## MgAg2SiO4 (space group I-4)
DFT-PBEsol results
CBM effective mass: 0.35 mₑ

## Bi3La6PSe2 (space group C2/m)
PET-MAD-S 1.6 (machine-learned potential) results
volume: 32 A^3/atom

## ScCsSe2 (space group C2/c)
DFT-PBEsol results
calculated lowest direct bandgap: 2.087 eV

## β-Ni4Mo
DFT (r2SCAN) results
density of electronic states g(E) within roughly 0.2 eV on either side of the Fermi level: 0.983 states/eV per atom
G_VRH: 98.27 GPa
E_Hill: 260.5 GPa
elastic tensor component C11: 350.1 GPa
elastic tensor component C12: 184.8 GPa
elastic tensor component C13: 210.1 GPa
measured: Ni0.8Mo0.2 (alloy, Fm-3m): Young's modulus = 189 GPa (film, electrodeposited, 29 wt% Mo, about 6 nm grains, nanoindentation)

## C3Te8 (space group P-1), 1 GPa
HISS results
calculated lowest direct bandgap: 0.957 eV

## ordered Ga1.5Al0.5O3 (space group Cmc21)
DFT-PBEsol results
formation energy: -2.2 eV/atom

## AlTi4SiC2 (space group P-6m2)
DFT (r2SCAN) results
density of electronic states g(E) within roughly 0.2 eV on either side of the Fermi level: 0.374 states/eV per atom

## AlMn2B2 MAB phase, +2.4% equibiaxial strain in (001)
DFT (r2SCAN) results
volume: 9 A^3/atom
measured: unstrained AlMn2B2 (Cmmm): volume = 9.35 Å³/atom (diffraction)